DFT results

Q: What does MACE-MPA-0 (machine-learned potential) give for KCuC2 (P4/mmm)?
A: The volume is 22.4 Å³/atom.
When KCuC2 (P42/mmc) is measured, the volume is 22.92 Å³/atom (diffraction).

Q: What does r2SCAN meta-GGA give for tetragonal ZrNi2P2 (I4/mmm, no. 139) (-0.5% (100) biaxial strain) (remark: without LO-TO splitting)?
A: The highest zone-center phonon is 458 cm-1.

Q: What does r2SCAN+SOC give for Cu2ZnSnSe3Te (Cm) (-2.4% biaxial strain in the (001) plane)?
A: The density of states within about 0.2 eV of the Fermi level is 0.034 states/eV per atom.

Q: What does PET-MAD-S 1.6+D3(BJ) (machine-learned potential) give for trigonal Cd3Hg2Zn3S8 (P3m1, no. 156) (remark: without LO-TO splitting)?
A: The highest zone-center phonon is 340 cm-1.

Task: estimate the SevenNet-l3i5 (machine-learned potential) result for orthorhombic K2ZnSe2 (Immm, no. 71).
Answer: highest zone-centre vibration of the computed cell 188.8 cm⁻¹

Q: What does r2SCAN meta-GGA give for rhombohedral Y2Rh3Zn (R-3m, no. 166)?
A: The density is 8.678 g/cm³, the mean distance to the nearest neighbour is 2.671 Å, the lattice constant a is 5.532 Å, the lattice constant c is 11.95 Å and the mean distance from the Y site to its 16 nearest neighbours is 3.155 Å.

Q: What does r2SCAN meta-GGA give for MnCo3Ga4 (P4/mmm) (+3% uniaxial strain along [001], other dimensions held) (remark: without LO-TO splitting)?
A: The highest zone-center phonon is 240 cm-1.

Task: estimate the rVV10 result for In4SeS3 (Cm) (-1% biaxial strain in the (100) plane) (remark: without LO-TO splitting).
Answer: highest zone-center phonon 289 cm-1

Task: estimate the optB86b-vdW result for trigonal AuSbAs (P3m1, no. 156).
Answer: calculated band gap 0.00 eV

Task: estimate the optB88-vdW+U result for tetragonal Fr2MnI2Cl4 (I4/mmm, no. 139).
Answer: magnetic moment 0.34 μB/atom

Task: estimate the HSE06 hybrid DFT result for orthorhombic MgLa2O4 (Imma, no. 74).
Answer: elastic Debye temperature 387.4 K

Q: What does PET-OMAD-S (machine-learned potential) give for rhombohedral ScAlN2 (R3m, no. 160) (ε_biax = +3% in the (0001) plane, all other strains zero)?
A: The energy relative to the unstrained cell is 24.72 meV/atom and the mean in-plane stress, positive in tension is 10.04 GPa.